Computed values

| Crystal | Space group | System | Functional | Theoretical band gap [eV] | observed |
|---|---|---|---|---|---|
| ZnCdSSe | Cm, No. 8 | P = 0.5 GPa | r2SCAN0 | 3.10 | Cd0.5Zn0.5S0.5Se0.5 (wurtzite, P63mc): band gap 2.45 eV (film, 300 K, optical transmission) |